DFT results

SCAN predicts that tetragonal ordered In0.875Al0.125P (space group P-42m) has an average electron effective mass of 0.09 m_e.

SCAN gives wurtzite AsIn (remark: doubtful: it includes the strain energy of another functional's geometry) a formation energy of -0.3 eV per atom. As measured, AsIn (F-43m) has a formation enthalpy of -58.6 kJ/mol (298 K).

PET-OMat-S (machine-learned potential) gives orthorhombic Cu3In2Ni3 (space group Pmm2) (remark: without LO-TO splitting) a highest phonon wavenumber at q = 0 (without LO–TO splitting) of 239 1/cm.

PBEsol predicts that tetragonal MnPd (space group P4/mmm) (remark: doubtful: the run may have ended in a false, metastable or unconverged electronic or spin state) has a cell volume per atom of 14 Å³/atom. In the lab, it shows a volume of 14.84 Å³/atom (diffraction).

HSE06 gives tetragonal Ba2Hf3O9Sr (space group P4/mmm) a calculated lowest direct band-gap energy E_dir of 5.419 eV.

PBEsol predicts that monoclinic Al4As3Ga2Sb3 (space group Cm) (+1.5% biaxial strain in the (100) plane) has a calculated energy gap of 0.3 eV.

PBE predicts that rhombohedral O6PbSnZr2 (space group R3m) has a calculated energy gap of 2.6 eV.

PET-OMAD-S (machine-learned potential) predicts that InGa4P3As2 (space group R3m) has a formation energy of -0.3 eV per atom.

GFN1-xTB (tight binding) predicts that InGa5P3As3 (space group Cm) (-2.25% biaxial strain in the (001) plane) has a cell volume per atom of 23 Å³/atom.

r2SCAN gives B11 AgTi (remark: doubtful) a ⟨v_F⟩ of 3.005 10⁵ m/s.

PBEsol gives monoclinic ordered Ge0.25Sn0.75O (space group Cm) (at 2 GPa) a directionally averaged hole effective mass (harmonic mean) of 0.984 m_e.

optB88-vdW predicts that tetragonal GaMg2P4V (space group I-4) (-1% biaxial strain in the (100) plane) has an E(ε) − E(0) of 0.900 meV per atom and an average of the two in-plane principal stresses (tension taken as positive) of -0.642 GPa.

EAM (force field) gives orthorhombic Al4TiW (space group Amm2) a G_VRH of 22.58 GPa, a Hill-averaged Young's modulus of 61.33 GPa, a VRH Poisson's ratio of 0.358, a longitudinal sound velocity v_l (polycrystalline) of 4.301 km s⁻¹, a polycrystalline transverse sound velocity of 2.024 km s⁻¹ and a Debye temperature Θ_D from the average sound velocity of 263.5 K.

PBEsol predicts that NbMoN2 (space group P-3m1) (at 15 GPa) has a DOS within ~0.2 eV of E_F of 0.373 states/eV per atom and a ⟨v_F⟩ of 6.401 10⁵ m/s.

vdW-DF2 predicts that a two-dimensional crystal of ordered Hf0.5Zr0.5SnSe4 (+1.2% uniaxial strain in its plane, at right angles to a shortest lattice vector) has a calculated energy gap of 0.0 eV.

r2SCAN predicts that trigonal MoPtSe3Te (space group P3m1) has a DOS within ~0.2 eV of E_F of 0.540 states/eV per atom.